r2SCAN+rVV10 run on NpO2Br2 (space group I4/mmm) finished: second-order elastic constant C11 = 234 GPa, second-order elastic constant C12 = 17.0 GPa, second-order elastic constant C13 = 6.2 GPa, second-order elastic constant C33 = 23.9 GPa, second-order elastic constant C44 = 8.8 GPa, second-order elastic constant C66 = 15.9 GPa
GW (G₀W₀@r2SCAN) run on V2O5 (space group C2/m) finished: calculated min. direct gap = 3.29 eV, QP weight at the VBM = 0.71, QP renormalization factor Z_CBM = 0.71 [measured: V2O5 (Pmmn): smallest direct gap 2.3 eV (powder, diffuse reflectance)]
r2SCAN+rVV10 run on C24H34N2O12 (space group P-1) finished: principal component of the electric field gradient at the nitrogen site = 2.37 ×10²¹ V/m², EFG asymmetry parameter η at the N site = 0.63, magnitude of the N quadrupole coupling constant = 1.17 MHz, highest N NQR frequency = 1.06 MHz
r²SCAN run on Am2Nb2O7 (space group Cmc2_1) finished: average Bader volume of Am = 19.4 Å^3, average Bader volume of Nb = 9.3 Å^3, average Bader volume of O = 13.3 Å^3
r²SCAN run on L21 Co2TiGe finished: free-carrier plasma frequency = 2.95 eV, root mean square (RMS) electron velocity on the Fermi surface = 4.57 ×10⁵ m/s, figure of merit ρ0λ = 26.1 ×10⁻¹⁶ Ω m², spin polarisation of the current = 100 %
r²SCAN run on HfNbCN (space group R3m) finished: ρλ product along the least favorable axis = 14.9 ×10⁻¹⁶ Ω m²
r²SCAN run on Fe3Co2Ir (space group Cmmm) finished: calculated band gap Eg = 0.00 eV
r2SCAN+rVV10 run on Au3TaSe4 (space group P-43m) finished: Pugh's ductility index (B/G) = 2.13, P-wave velocity VP = 2.61 km s⁻¹, vt = 1.40 km s⁻¹, vm = 1.57 km s⁻¹, ΘD = 155 K, κ_min = 0.33 W m-1 K-1
r2SCAN+U run on K6Na2MnW6O24·12H2O (space group R-3m) finished: average Bader volume of K = 19.4 Å^3, average Bader volume of Na = 8.2 Å^3, average Bader volume of Mn = 7.1 Å^3, average Bader volume of W = 9.0 Å^3, average Bader volume of O = 16.6 Å^3, average Bader volume of H = 1.9 Å^3
r2SCAN+U run on Fe5V(PO4)6 (space group P1) finished: average Bader charge of Fe = 1.96 e, average Bader charge of V = 2.32 e, average Bader charge of P = 3.90 e, average Bader charge of O = -1.48 e
r2SCAN+rVV10 run on Sc2In3NpSe6 (space group C2/m) finished: atomic volume = 26.5 Å³/atom
r²SCAN run on NaBa2Cu3O6 (space group Fmmm) finished: elastic shear modulus = 33.3 GPa, E-modulus = 87.8 GPa, Poisson's coefficient ν = 0.32, density = 5.63 g/cm3, modulus of hydrostatic compression = 81.0 GPa, A^U = 0.48